PBEsol predicts that tetragonal Zn11Pt4Sc (P4/mmm) has a cell volume per atom of 14.2 A^3/atom.
PBEsol gives orthorhombic Hf4Ta2TlB8Bi (Imm2) a cell volume per atom of 13.2 A^3/atom.
r2SCAN gives tetragonal SnRa2O4 (I4/mmm) a cell volume per atom of 17.4 A^3/atom.
r2SCAN gives tetragonal Hg2AgBS4 (I-42m) a cell volume per atom of 20.9 A^3/atom.
r2SCAN gives Mg7O6F2 (P-3m1) a cell volume per atom of 9.8 A^3/atom.
HSE06 predicts that triclinic Sn8La16Ca7LiO48 (P-1) has a cell volume per atom of 14.2 A^3/atom.
r²SCAN+rVV10 gives orthorhombic LaRbGeO4 (Pnma) a cell volume per atom of 17.5 A^3/atom.
r2SCAN predicts that rhombohedral Hf6C2N5 (R-3m) has a cell volume per atom of 12.2 A^3/atom.
r²SCAN+U gives orthorhombic SnFeLiO4 (Pnma) a cell volume per atom of 11.4 A^3/atom.
r2SCAN gives tetragonal MoTi4N5 (I4/m) a cell volume per atom of 9.6 A^3/atom.
r²SCAN+rVV10 gives La4Ga2AsN5 (C2/c) a cell volume per atom of 17.9 A^3/atom.
r2SCAN predicts that orthorhombic AuPtBaCs (Pmmn) has a cell volume per atom of 34.0 A^3/atom.
r²SCAN+U+rVV10 gives orthorhombic copper(I) perrhenate (Cmcm) a cell volume per atom of 13.4 A^3/atom.
r2SCAN predicts that orthorhombic CuSbTe (Pnma) has a cell volume per atom of 28.5 A^3/atom.
r2SCAN predicts that trigonal Al2GeTe (P3m1) has a cell volume per atom of 28.1 A^3/atom.
vdW-DF-cx predicts that orthorhombic germanium selenide has a cell volume per atom of 22.4 A^3/atom. In experiments on it, the volume is 22.57 Å³/atom (diffraction).
r²SCAN+rVV10 gives orthorhombic Cs2WO3F4 (Cmc21) a cell volume per atom of 18.8 A^3/atom.
r2SCAN predicts that triclinic Nb4CuLa8Li3O24 (P-1) has a cell volume per atom of 13.0 A^3/atom.
HSE06 predicts that triclinic SnPb7Cs8O12 (P1) has a cell volume per atom of 34.6 A^3/atom.
r2SCAN gives Na3H5Se4O16 (P-1) a cell volume per atom of 12.5 A^3/atom. Experiment gives Na3H5Se4O16 (P-1) a volume of 12.28 Å³/atom (diffraction).
r2SCAN predicts that triclinic Th2La4Cs2Ge5Se7 (P1) has a cell volume per atom of 32.5 A^3/atom.
r²SCAN+U gives orthorhombic Mo2NiO7 (P21212) a cell volume per atom of 15.0 A^3/atom.
r²SCAN+rVV10 predicts that LiY2AgTe4 (P-4) has a cell volume per atom of 29.6 A^3/atom.
r2SCAN predicts that triclinic NiCoFe2As8 (P-1) has a cell volume per atom of 15.6 A^3/atom.
r²SCAN+rVV10 predicts that SrYS2 (P4/nmm) has a cell volume per atom of 23.7 A^3/atom.
r2SCAN predicts that La4Cu3Si3HI (P3m1) has a cell volume per atom of 22.2 A^3/atom.
r²SCAN+rVV10 gives tetragonal BiIn2Sb (I-42d) a cell volume per atom of 36.2 A^3/atom.
HSE06 predicts that kotoite-type manganese orthoborate has a cell volume per atom of 10.4 A^3/atom. Measurements on it find a volume of 10.44 Å³/atom (diffraction).
r2SCAN predicts that monoclinic TaMgYSrO6 (Pc) has a cell volume per atom of 12.2 A^3/atom.
r2SCAN predicts that Bi2Mg3O6 (C2/m) has a cell volume per atom of 17.6 A^3/atom.
r2SCAN predicts that Ti4ON3 (R-3m) has a cell volume per atom of 9.6 A^3/atom.
r2SCAN predicts that orthorhombic Pd3AsS5 (P212121) has a cell volume per atom of 18.6 A^3/atom.